Calculated properties

## Cd7Se5Te2 [I-4m2, No. 119]
PBEsol0 results
theoretical largest energy gap near the Fermi level: 1.766 eV
theoretical energy gap between occupied and unoccupied states: 1.766 eV

## AgNCO [P2_1/m, No. 11], H substitutional on O, 1 in 8
HSE06+D3(BJ) results
theoretical largest energy gap near the Fermi level: 3.026 eV
theoretical energy gap between occupied and unoccupied states: 1.366 eV
net spin magnetization integrated over the cell: 1 μB
maximum atom-resolved spin moment: 0.305 μB

## In3PAs2 [Pm, No. 6], Fe substitutional on In (site 3 of 6), 8.33% Fe
hybrid DFT (HSE06) results
theoretical largest energy gap near the Fermi level: 0.612 eV
theoretical energy gap between occupied and unoccupied states: 0.612 eV
net spin magnetization integrated over the cell: 5 μB
maximum atom-resolved spin moment: 3.842 μB
measured: undoped In3PAs2 (alloy, F-43m): band gap = 0.7 eV (0 K, transmission edge and photoluminescence)

## SiSe2 [Ibam, No. 72], Sn substitutional on Si, 25% Sn
rVV10 results
remark: doubtful: it relaxed to a cell whose proportions differ from the given one's by over 8%
theoretical largest energy gap near the Fermi level: 0.994 eV
theoretical energy gap between occupied and unoccupied states: 0.994 eV
measured: undoped SiSe2 (phase not stated): band gap = 2.4 eV

## SrCaTi2N4 [P4mm, No. 99], P substitutional on N (site 3 of 3), 1 in 16
optPBE-vdW results
theoretical largest energy gap near the Fermi level: 0.846 eV
theoretical energy gap between occupied and unoccupied states: 0.846 eV

## MgPb6S7 [P-1, No. 2], neutral Li in an interstitial position, 28-atom cell
hybrid DFT (HSE06) results
theoretical largest energy gap near the Fermi level: 1.209 eV
theoretical energy gap between occupied and unoccupied states: 0.000 eV

## Al6P3AsSb2 [Pm], neutral O interstitial, 24-atom cell
ωB97X results
theoretical largest energy gap near the Fermi level: 5.934 eV
theoretical energy gap between occupied and unoccupied states: 5.934 eV

## cotunnite HfO2 [Pnma, No. 62], Re substitutional on Hf, 1 in 8
SCAN0 results
theoretical largest energy gap near the Fermi level: 3.825 eV
theoretical energy gap between occupied and unoccupied states: 3.825 eV
net spin magnetization integrated over the cell: 3 μB
maximum atom-resolved spin moment: 2.644 μB
measured: undoped HfO2 (amorphous): band gap = 5.7 eV (electron energy loss spectroscopy)

## MgHg2S3 [Cmc21], I substituting for S (next to 3 Hg and 1 Mg), 1 in 18
rev-vdW-DF2 results
theoretical largest energy gap near the Fermi level: 0.611 eV
theoretical energy gap between occupied and unoccupied states: 0.000 eV

## SrTiO3 [Imma, No. 74], Ni substitutional on Ti, 1 in 6
DD-r2SCANH results
theoretical largest energy gap near the Fermi level: 2.337 eV
theoretical energy gap between occupied and unoccupied states: 2.337 eV
measured: undoped SrTiO3 (perovskite, Pm-3m): band gap = 3.25 eV (indirect)

## 2H-ScCuO2 [P63/mmc], V substituting for Cu, 5.56% V
hybrid DFT (HSE06) results
remark: doubtful
theoretical largest energy gap near the Fermi level: 1.590 eV
measured: undoped ScCuO2 (3-layer polytype, R-3m): optical gap = 3.88 eV (powder, UV-vis absorption spectra)

## GaN, Re substitutional on Ga, 2.78% Re
DFT (PBEsol) results
theoretical largest energy gap near the Fermi level: 1.920 eV
theoretical energy gap between occupied and unoccupied states: 0.000 eV
measured: undoped GaN (wurtzite, P63mc): band gap = 3.44 eV (300 K)

## Mo4Se3Te5 [Pm, No. 6], I substitutional on Se (site 3 of 3), 1 in 6
optB88-vdW results
theoretical largest energy gap near the Fermi level: 0.558 eV
theoretical energy gap between occupied and unoccupied states: 0.000 eV

## Sb2AsS2 [C2/m], In substituting for Sb (3-fold site), 1 in 12
GW (G0W0@r2SCAN) results
theoretical largest energy gap near the Fermi level: 1.000 eV
theoretical energy gap between occupied and unoccupied states: 1.000 eV

## KB2SbO6 [R-3]
r2SCAN+D3(BJ)-ATM results
theoretical largest energy gap near the Fermi level: 4.388 eV
theoretical energy gap between occupied and unoccupied states: 4.388 eV

## BaGa4O7 [Pmn2_1, No. 31]
evGW0@r2SCAN results
theoretical largest energy gap near the Fermi level: 5.267 eV
theoretical energy gap between occupied and unoccupied states: 5.267 eV

## CuAlSnSe4 [I-4, No. 82], Br substitutional on Se, 1 in 20
DD-r2SCANH results
theoretical largest energy gap near the Fermi level: 1.078 eV
theoretical energy gap between occupied and unoccupied states: 1.078 eV
net spin magnetization integrated over the cell: 1 μB
maximum atom-resolved spin moment: 0.202 μB
measured: undoped CuAlSnSe4 (tetragonal): band gap = 1.9 eV

## SnGeO4 [Cmmm, No. 65]
hybrid DFT (HSE06) results
theoretical largest energy gap near the Fermi level: 2.999 eV
theoretical energy gap between occupied and unoccupied states: 2.999 eV

## TaNbO5 [P2_1/m, No. 11], N substitutional on O (next to 3 Nb), 10% N
hybrid DFT (HSE06) results
theoretical largest energy gap near the Fermi level: 0.456 eV
theoretical energy gap between occupied and unoccupied states: 0.456 eV
net spin magnetization integrated over the cell: 1 μB
maximum atom-resolved spin moment: 0.574 μB

## Hg3SSe2 [Cc]
HISS results
theoretical largest energy gap near the Fermi level: 0.352 eV
theoretical energy gap between occupied and unoccupied states: 0.352 eV

## Ge7S2SeTe4 [Cm], neutral S-on-Ge antisite (site 7 of 7), 42-atom cell
hybrid DFT (HSE06) results
theoretical largest energy gap near the Fermi level: 0.294 eV
theoretical energy gap between occupied and unoccupied states: 0.000 eV

## Fr2Ag2HfSe4 [C2, No. 5], Hg substitutional on Ag (site 1 of 2), 1 in 8
optPBE-vdW results
remark: doubtful: the moment doesn't fit the electron count, so bands are partly filled on this k-mesh
theoretical largest energy gap near the Fermi level: 0.953 eV
theoretical energy gap between occupied and unoccupied states: 0.000 eV

## ZnIn2MnO6 [R3, No. 146]
r2SCAN+rVV10 results
theoretical largest energy gap near the Fermi level: 2.357 eV
theoretical energy gap between occupied and unoccupied states: 2.357 eV

## CdZn5Te6 [R3, No. 146], neutral missing Te atom (site 1 of 4), 24-atom cell
DFT (r2SCAN) results
theoretical largest energy gap near the Fermi level: 1.679 eV
theoretical energy gap between occupied and unoccupied states: 1.679 eV